DFT results

Compound  Space group  Case  Theory  Remark  Calculated band gap E_g [eV]  observed
BaNi2Pb2O7  I4/mmm  -  AM05  not the ground state  0.00  -
Ba2SeTe  P4/mmm  -  HSE  -  2.52  -
GaAl3N4  P-43m  at 10 GPa  GLLB-SC  -  5.94  Al0.75Ga0.25N (alloy, wurtzite, P63mc): band gap 5.25 eV (film, 300 K, deep-UV photoluminescence)
tetragonal vanadium phosphide (VP)  I41md  -  HSE  -  0.00  -
trigonal Se  P3121  -  HSE06+D3(BJ)  -  1.62  band gap 1.8 eV (298 K)
tetragonal VHfCN  I-4m2  -  r²SCAN  -  0.00  -
rhombohedral InCoF6  R-3  -  GGA-PBEsol  -  0.00  -
tetragonal CaHf2Ir2  I4/mmm  in the unit cell of CaNb2Ir2  LDA  -  0.00  -
trigonal In6P5Sb  P3m1  -  revM11  -  4.09  In6P5Sb (alloy, F-43m): band gap 1.03 eV (film, 10 K, fit to optical absorption spectrum)
tetragonal Al5N2As3  I-4m2  -  LDA  -  1.11  -
tetragonal zircon bismuth vanadate  -  under biaxial strain of +0.8% in the (001) plane  HISS  -  4.32  -
tetragonal Pd8Al  I4/mmm  -  HSE12  -  0.00  -